Computed values

r²SCAN predicts that alpha-titanium silicocarbide (10-12) has an electron work function of 3.49 eV. Experimentally, Ti3SiC2 (P63/mmc) has a work function of 5.07 eV.
r²SCAN gives Fe8Pt [I4/mmm] a density ρ of 9.67 g/cm3, an E_compound − E_competing phases of 11 meV atom⁻¹, an atomisation energy per atom of 4.89 eV atom⁻¹ and a D(EF) of 0.45 per eV per atom.
r²SCAN's bands fitted to HSE06's (with spin-orbit coupling) gives Lu2SeS2 [Immm] an Eg used (HSE06+SOC) of 2.42 eV.
r²SCAN predicts that GaMg2AgTe4 [I-42m] has a theoretical Eg^dir of 1.73 eV.
r²SCAN+U gives WYO4 [Cmmm] a lowest optic-mode frequency ω_opt,min of 60 cm^-1.
r²SCAN gives Zn3RuHo2 (10-17) [R-3m] a surface energy γ of 1.50 J m⁻².
r²SCAN+rVV10 gives DyHCl2 (0 0 1) [P2_1/m] a surface energy γ of 0.11 J m⁻².
Boltzmann equation in r²SCAN+rVV10 gives digallium tritelluride [Cc] an off-diagonal share of the lattice thermal conductivity at 300 K from r2SCAN Boltzmann transport of 1.88 %, a max/min LTC anisotropy at 300 K (DFT-r2SCAN + BTE) of 1.44, a smallest eigenvalue of the κL tensor at 300 K (r2SCAN-BTE) of 2.59 W m-1 K-1, a mean phonon Γ/ω at 300 K (r2SCAN BTE) of 1.07 %, a direction-averaged lattice contribution to the thermal conductivity at 300 K from Boltzmann transport theory at the r2SCAN level of 3.22 W m-1 K-1 and a mean phonon thermal conductivity κph at 300 K and 20 nm grain size calculated using r2SCAN with van der Waals corrections of 1.08 W m-1 K-1. Experimentally, Ga2Te3 (F-43m) has a thermal conductivity of 0.013 W/(cm K).
HSE06 predicts that double perovskite MnNiLu2O6 (remark: without scattering by spins) has an a-axis lattice thermal conductivity at 300 K (BTE, HSE06) of 6.07 W m-1 K-1, a κph,b (300 K, HSE06 BTE) of 6.33 W m-1 K-1, a κL,c (300 K, BTE, HSE06) of 5.54 W m-1 K-1, an isotopically pure mean κL at 300 K (HSE06, BTE) of 6.04 W m-1 K-1 and a largest eigenvalue of the κl tensor at 300 K (HSE06 + BTE) of 6.33 W m-1 K-1.
r²SCAN0 gives thallium borohydride [P4_2/nmc] a theoretical Eg^dir of 5.46 eV, a theoretical band gap including spin-orbit coupling of 5.16 eV, a density ρ of 4.65 g/cm3 and an E_compound − E_competing phases of 2 meV atom⁻¹.
HSE06 predicts that scheelite sodium rhenate(VII) has a theoretical Eg^dir of 5.41 eV, a theoretical band gap including spin-orbit coupling of 5.36 eV, a density ρ of 5.22 g/cm3 and an E_compound − E_competing phases of 13 meV atom⁻¹. Experiment gives NaReO4 (I41/a) a density of 5.24 g/cm³.
r²SCAN gives GaMgTm [P-62m] a mean atomic volume of 21.6 Å3/atom. Experiment gives it a volume of 21.75 Å³/atom (diffraction).
PBEsol gives IrLaAs [I4_1md] a density ρ of 10.43 g/cm3, an E_compound − E_competing phases of 18 meV atom⁻¹ and a D(EF) of 0.56 per eV per atom.
r²SCAN+rVV10 predicts that In2BiTe3 [P-3m1] has an E_form of -0.33 eV atom⁻¹.
DD-RSH-CAM with spin-orbit coupling gives GaSiO3 [P-31m] a theoretical energy band gap of 6.92 eV.
r²SCAN gives platinum monosulfide [P4_2/m] a G-modulus of 56 GPa and an E of 150 GPa.